crystal  space group  method  result  experimental value
Pd$_{2}$La$_{5}$Ge$_{5}$  C2/m  r2SCAN meta-GGA  Drude plasma frequency 1.92 eV; root-mean-square Fermi velocity 2.56 ×10⁵ m/s; ρ$_{0}$ × λ 37.6 ×10⁻¹⁶ Ω m²; smallest principal plasma frequency 1.67 eV; largest principal value of ω$_{p}$ 2.08 eV; electrical resistivity times electron mean free path (ρ·λ) for transport along the best axis 33.2 ×10⁻¹⁶ Ω m²  -
Re$_{3}$U$_{5}$C$_{8}$  P4/mbm  r2SCAN meta-GGA  interband imaginary permittivity ε″ at 3 eV 16; interband imaginary permittivity ε″ at 5 eV 10  -
AgTi$_{2}$N  R$\bar{3}$m  r2SCAN meta-GGA  EFG V$_{zz}$ (N) -0.24 ×10²¹ V/m²; N-site field-gradient asymmetry parameter 0.00; abs(C$_{Q}$) for N 0.119 MHz; highest NQR transition frequency for N 0.089 MHz  -
OsReV$_{6}$  P4/mmm  r2SCAN meta-GGA  wavelength of the dip in R(λ) 440 nm; R$_{min}$ at the reflectivity dip 53 %  -
Co$_{2}$SiP$_{4}$O$_{14}$  C2/c  r2SCAN+U  ratio of bulk modulus to shear modulus 1.54; v$_{l}$ 6.48 km/s; v$_{t}$ 3.82 km/s; average elastic wave velocity v$_{m}$ 4.23 km/s; Debye temperature 551 K; κ$_{ph}$,min 1.5 W/m-K  -
ZrHf$_{2}$C$_{2}$  R$\bar{3}$m  r2SCAN meta-GGA  reflectivity (450 nm) 43 %; reflectivity (550 nm) 44 %; reflectivity (633 nm) 43 %; reflectivity (650 nm) 42 %  -
NbTa$_{2}$Ti  F$\bar{4}$3m  r2SCAN meta-GGA  volume-normalised absorption cross-section of a small spherical particle in water over 400–700 nm 16 μm²/μm³; volume-normalised absorption cross-section of a small spherical particle in water over 700–1350 nm 4.9 μm²/μm³  -
C14H30N8O4Pt  P-1  r2SCAN+rVV10  density of states effective mass for electrons 3.3 m0; effective DOS N$_{c}$ (T = 300 K) 1.5e+20 cm^-3; splitting between the lowest and second-lowest conduction bands 0.51 eV; effective hole mass 18 m0; m*$_{DOS}$,h 14 m0; effective density of states for holes at room temperature 1.4e+21 cm^-3  -
PtTl$_{2}$BrCl$_{5}$  I4mm  r2SCAN+rVV10  mean Bader effective charge Q$_{B}$ of Tl 0.78 e; mean Bader effective charge Q$_{B}$ of Pt 1.00 e; mean Bader effective charge Q$_{B}$ of Br -0.31 e; mean Bader effective charge Q$_{B}$ of Cl -0.45 e  -
Bi$_{2}$Ca$_{6}$PS  P2$_{1}$/c  r2SCAN+rVV10  shortest Ca–P distance 2.74 Å; shortest Ca–S distance 2.76 Å; shortest Ca–Bi distance 3.19 Å  -
YInGe2  P4/mmm  r2SCAN meta-GGA  average atomic basin volume of yttrium from Bader analysis 15.6 Å^3; average atomic basin volume of indium from Bader analysis 22.4 Å^3; average atomic basin volume of germanium from Bader analysis 23.8 Å^3  -
AlBaSi$_{5}$O$_{2}$N$_{7}$  P1  r2SCAN meta-GGA  abs(C$_{Q}$) for Al 2.01 MHz; highest NQR transition frequency for Al 0.544 MHz  -
C8H10N2  P21/c  r2SCAN+rVV10  volume 8 Å3/atom  volume = 9.35 Å³/atom (295 K, diffraction)
LuLa$_{2}$Si$_{2}$  P4/mbm  r2SCAN meta-GGA  distance between nearest silicon atoms 2.47 Å; shortest Lu–Si distance 3.05 Å; shortest La–Si distance 3.19 Å  -
Ag$_{4}$Mg$_{3}$  I4/mmm  r2SCAN meta-GGA  orbital-resolved DOS at E$_{F}$ for Ag 4d (eV⁻¹ per Ag atom) 0.028  -
CrSn(BO3)2  P-1  r2SCAN+U  volume 10 Å3/atom  -
HfScSi$_{2}$  Amm2  r2SCAN meta-GGA  average atomic basin volume of scandium from Bader analysis 11.0 Å^3; average atomic basin volume of hafnium from Bader analysis 15.6 Å^3; average atomic basin volume of silicon from Bader analysis 21.4 Å^3  -
ScHf2Ti3  P-62m  r2SCAN meta-GGA  shortest Hf–Ti distance 2.99 Å; shortest Sc–Ti distance 3.02 Å  -
Sc$_{4}$CBi$_{2}$N  P$\bar{3}$m1  r2SCAN meta-GGA  interband imaginary permittivity ε″ at 3 eV 11; interband imaginary permittivity ε″ at 5 eV 8.9  -
TlEuW2O8  C2/c  r2SCAN shifted to the HSE06 gap  principal index of refraction at λ = 589 nm with vibration direction 17° from c 2.17; principal refractive index at 589 nm (24° from a) 2.22; refractive index along the b axis at 589 nm 2.28  -
Au$_{2}$RhCa$_{3}$  Pnma  r2SCAN meta-GGA  Drude plasma frequency 2.34 eV; root-mean-square Fermi velocity 3.17 ×10⁵ m/s; ρ$_{0}$ × λ 32.5 ×10⁻¹⁶ Ω m²; smallest principal plasma frequency 2.20 eV; largest principal value of ω$_{p}$ 2.55 eV; electrical resistivity times electron mean free path (ρ·λ) for transport along the best axis 29.5 ×10⁻¹⁶ Ω m²  -
CsHgBr3  Pm-3m  r2SCAN+rVV10  reflectivity (450 nm) 17 %; reflectivity (550 nm) 15 %; reflectivity (633 nm) 15 %; reflectivity (650 nm) 15 %  -
Pd$_{7}$Sc$_{3}$  C2/m  r2SCAN meta-GGA  shear modulus 58.7 GPa; modulus of elasticity in tension 156 GPa; Poisson coefficient 0.33; mass per unit volume 9.10 g/cm^3; bulk modulus B 150 GPa; universal anisotropy 0.60  -
CaGdO$_{4}$B  Pnma  r2SCAN meta-GGA  hole effective mass along [001] 2.2 m0; hole effective mass along a 3.7 m0; hole effective mass along b 12 m0  -